Computed values

Within DFT-HSE06, Mo3AlMgLiO12 (P-1) is found to have a calculated E_g of 5.27 eV. Within G0W0 with spin-orbit coupling, Sr3Sn2O7 (Cmc21) is found to have a calculated E_g of 4.72 eV. Within r²SCAN+U, VY3O6 (R-3) is found to have a calculated E_g of 1.55 eV. Within r²SCANh, HgAg2GeSe4 (I-42m) is found to have a calculated E_g of 0.50 eV. Within r²SCAN0, La2Si3O9 (P-1) is found to have a calculated E_g of 7.26 eV. SnMgNa2Te4 (C2) was studied in r²SCAN+rVV10, where its calculated E_g equals 1.36 eV. Within DFT-r2SCAN, GeSiO4 (I-4) is found to have a calculated E_g of 5.56 eV. Within HSE06+D3, ordered BiSbTe1.5Se1.5 (R3m) is found to have a calculated E_g of 0.37 eV. Within DD-RSH-CAM with spin-orbit coupling, Bi2Si3O9 (P63/m) is found to have a calculated E_g of 6.38 eV. Within DFT-HSE06, Tl3BO3 (P63/m) is found to have a calculated E_g of 2.07 eV. Within DFT-HSE06, MgScAlO4 (P2/m) is found to have a calculated E_g of 5.93 eV. Within an optimally tuned hybrid, Mg2CaF6 (C2/m) is found to have a calculated E_g of 13.04 eV. Within DD-r²SCANH with spin-orbit coupling, AlLiSe2 (Pna21) is found to have a calculated E_g of 4.92 eV. In experiments on it, the band gap is 3.6 eV (powder, optical band gap). HoCsO2 (P63/mmc) was studied in DFT-HSE06 (remark: 4f levels left out), where its calculated E_g equals 4.16 eV. Within r²SCAN+rVV10, Ga2Au2Mg (Pmmn) is found to have a calculated E_g of 0.00 eV. Co2GeAs (P21/c) was studied in DFT-PBEsol, where its calculated E_g equals 0.00 eV. Nb3P (I-4) was studied in DFT-r2SCAN, where its calculated E_g equals 0.00 eV. As measured, Nb3P (Ti3P type (tP32), P42/n) has a band gap of 0 eV (a metal, no gap). BaAu4Cd4 (P42/nmc) was studied in r²SCAN+rVV10, where its calculated E_g equals 0.00 eV. GaLa3Te2 (Fddd) was studied in DFT-HSE06, where its calculated E_g equals 0.00 eV. Within r²SCANh, Bi(N3)3 (P-1) is found to have a calculated E_g of 3.30 eV. Pt3Sc2Si2 (Pbam) was studied in DFT-r2SCAN, where its calculated E_g equals 0.00 eV. Within DFT-r2SCAN, ordered Hf0.5Zr0.5Se0.5S2.5 (Pm) is found to have a calculated E_g of 1.32 eV. Pt2Tm5Te2 (Cmcm) was studied in DFT-HSE06 (remark: 4f levels left out), where its calculated E_g equals 0.00 eV. BaRb2Br4 (I-42d) was studied in TASK, where its calculated E_g equals 7.01 eV.